Benchmark for MnCN2 (R-3m)

Band gap: measured: 3.4 eV (powder, 295 K, N K-edge X-ray emission and absorption) | calculated: HSE 3.33 eV; PBEsol+DMFT 3.13 eV; revPBE0 4.43 eV; vdW-DF-C09 0.96 eV; r²SCAN 1.92 eV; WC 1.11 eV; AM05 0.94 eV; r2SCAN+rVV10 1.84 eV; GGA-PBEsol 0.65 eV; MS2 1.67 eV; GW (G0W0@r2SCAN) 3.68 eV
Lattice constant a: measured: 3.358 Å (293 K, X-ray diffraction) | calculated: r²SCAN 3.324 Å
Lattice constant c: measured: 14.347 Å (293 K, X-ray diffraction) | calculated: r²SCAN 14.28 Å